PET-OMat-S (machine-learned potential) gives AlC2Hf3Ta2 (space group P3m1) a mean atomic volume of 16.3 Å3/atom. PET-MAD-S 1.6 (machine-learned potential) gives AgIn2NiPd2 (space group P3m1) (biaxially strained by +1% in the (11-20) plane) a mean atomic volume of 16.4 Å3/atom. r²SCAN gives AgGa5In (space group P4/mmm) (biaxially strained by -1.2% in the (110) plane) a mean atomic volume of 19.7 Å3/atom. HSE gives TlSbF6 (space group R-3) a mean atomic volume of 17.8 Å3/atom. BEEF-vdW predicts that FeNb6Pd (space group Pm-3) has a mean atomic volume of 17.0 Å3/atom. In the lab, Ba3Ge4 (Cmmm) shows a volume of 31.12 Å³/atom (diffraction). PET-OMAD-S (machine-learned potential) predicts that Ba3Ge4 (space group Immm) has a mean atomic volume of 29.7 Å3/atom. r²SCAN gives O9Pb3SrTa2 (space group P-3m1) a mean atomic volume of 15.8 Å3/atom. r2SCAN-L gives In5PAs4 (space group I4/mmm) a mean atomic volume of 22.8 Å3/atom. r²SCAN gives MoRu6 (space group C2/m) (biaxially strained by -2.4% in the (001) plane) a mean atomic volume of 13.5 Å3/atom. PET-OMat-S (machine-learned potential) gives Cd2Pb3S5 (space group I4/mmm) (biaxially strained by +1.5% in the (100) plane) a mean atomic volume of 25.2 Å3/atom. HSE predicts that Mo9Ta2Ti (space group Immm) has a mean atomic volume of 15.8 Å3/atom. mBEEF predicts that As2BaHfO8 (space group C2/m) has a mean atomic volume of 16.2 Å3/atom. GGA-PBEsol gives Cu2Ge2SSe3 (space group I4/mmm) (pressure: 4 GPa) a mean atomic volume of 17.1 Å3/atom. PET-OMAD-S+D3(BJ) (machine-learned potential) predicts that Br2Cl2I2Rb2Te (space group C2/m) (uniaxial [010] strain of -1.5%) has a mean atomic volume of 32.7 Å3/atom. GGA-PBEsol predicts that RbCd4Bi3 (space group P4/mmm) has a mean atomic volume of 31.7 Å3/atom. GGA-PBEsol gives Al2LaMgNi2 (space group P-3m1) a mean atomic volume of 18.1 Å3/atom.